First-principles data

In experiments on MnP (Pnma), the band gap is 0 eV (a metal, no gap). Within GGA-PBEsol, MnP in Pnma is found to have a calculated band gap of 0.00 eV.